Computed values

| Crystal | Space group | Case | Method | Remark | Result | measured |
|---|---|---|---|---|---|---|
| NaTi2Ge2NOF18 | P2_1 | - | r2SCAN meta-GGA | - | magnetic moment 0.00 Bohr magnetons per atom | - |
| CsTl3Cd6Te8 | P-3m1 | (01-12) surface | r²SCAN+rVV10 | perhaps lowered by a distortion | surface energy 0.33 J m-2 | - |
| CuZr2O5 | P-1 | - | r2SCAN meta-GGA | - | ρ 5.97 g/cc; cohesive energy 6.63 eV atom⁻¹ | - |
| Nb6Mn6BeSi4C | P-62m | - | r2SCAN meta-GGA | - | ρ 7.00 g/cc; cohesive energy 5.33 eV atom⁻¹; DOS at E_F 0.626 per eV per atom | - |
| TcAs4 | P-1 | (001) surface | r2SCAN meta-GGA | - | surface energy 0.66 J m-2 | - |
| LaVMn2 | P2/c | - | r2SCAN meta-GGA | - | cell volume per atom 20.5 Å^3/atom | - |
| LiSiBO4 | Pc | - | r2SCAN meta-GGA | - | cell volume per atom 9.4 Å^3/atom | LiSiBO4 (I-4): volume 9.29 Å³/atom (diffraction) |
| Mg3MoO6 | P-1 | no spin | r²SCAN+U | - | formation energy per atom -2.61 eV atom⁻¹ | - |